Q: What does r2SCAN+D4 give for claudetite (As2O3) (P21/c) (remark: without LO-TO splitting)?
A: The ω_max(Γ) is 856 cm⁻¹.
In experiments on it, the highest zone-centre phonon is 814 cm⁻¹ (Raman).

Q: What does r²SCAN give for Ca5Rb22O16 (Pm, monoclinic)?
A: The D_calc is 3.87 g cm⁻³, the formation energy with respect to competing phases is 48 meV atom⁻¹ and the energy of cohesion is 3.20 eV per atom.

Q: What does r²SCAN give for a (101)-oriented CeLa2CaN4 surface (C2/m, monoclinic)?
A: The E_surf is 0.67 J m⁻².

Task: estimate the GGA-PBEsol result for Pu2C3-type Th2C3.
Answer: ΔH_f -0.30 eV per atom